{"compound": "monoclinic MnSb2Se4", "space_group": "No. 12", "system": "FM", "method": "HSE03", "largest local magnetic moment (spin contribution) [Bohr magnetons]": 4.481}
{"compound": "ScCuCr2S4", "space_group": "P4/mmm", "system": "at 5 GPa", "method": "RPBE", "largest local magnetic moment (spin contribution) [Bohr magnetons]": 0.424}
{"compound": "cubic V4GaS8", "system": "uniaxial strain ∥ [001]: +2.4%, transverse dimensions constant", "method": "LDA", "largest local magnetic moment (spin contribution) [Bohr magnetons]": 1.248, "lab value": "V4GaS8 (R3m): ordered moment 0.3 μB (for V, the larger of two sites' moments, at 1.5 K, by neutron diffraction, on a powder)"}
{"compound": "Ni", "system": "FM", "method": "GGA-PBE", "largest local magnetic moment (spin contribution) [Bohr magnetons]": 0.702, "lab value": "Ni (Fm-3m): ordered moment 0.62 μB (for Ni, neutron scattering)"}
{"compound": "trigonal VPtSSe3", "space_group": "No. 156", "system": "strained +3% in shear between [1-100] and [0001]", "method": "HSE", "largest local magnetic moment (spin contribution) [Bohr magnetons]": 1.629}
{"compound": "trigonal CoZn4O5 (cobalt zinc oxide)", "space_group": "No. 156", "method": "PBE+U", "largest local magnetic moment (spin contribution) [Bohr magnetons]": 2.700}
{"compound": "SbNi2AlO6", "space_group": "R3", "system": "+1% biaxial strain in the (0001) plane", "method": "GGA-PBE", "largest local magnetic moment (spin contribution) [Bohr magnetons]": 1.480, "elastic strain energy [meV per atom]": 1.990, "average in-plane normal stress (+ tensile, − compressive) [GPa]": 3.355}
{"compound": "orthorhombic MnGeO4", "space_group": "No. 65", "system": "+2% biaxial strain in (001), no Poisson relaxation", "method": "PBEsol+U", "largest local magnetic moment (spin contribution) [Bohr magnetons]": 2.966}
{"compound": "CoCrS2Br2", "system": "sheet", "method": "GGA-PBEsol", "largest local magnetic moment (spin contribution) [Bohr magnetons]": 2.605}
{"compound": "Pd2MnNiO4", "space_group": "C2/m", "system": "on the lattice of Pd2CoNiO4", "method": "GGA-PBE", "remark": "doubtful", "largest local magnetic moment (spin contribution) [Bohr magnetons]": 2.697}
{"compound": "orthorhombic NbVO4 (niobium vanadium oxide)", "space_group": "No. 65", "system": "under biaxial strain of +0.75% in the (001) plane", "method": "GGA-PBEsol", "remark": "not the ground state", "largest local magnetic moment (spin contribution) [Bohr magnetons]": 1.038, "elastic strain energy [meV per atom]": 1.290, "average in-plane normal stress (+ tensile, − compressive) [GPa]": 2.560}
{"compound": "tetragonal La2FeAlO6 (lanthanum iron aluminum oxide)", "space_group": "No. 123", "system": "pressurized to 5 GPa", "method": "LDA", "remark": "doubtful", "largest local magnetic moment (spin contribution) [Bohr magnetons]": 2.315}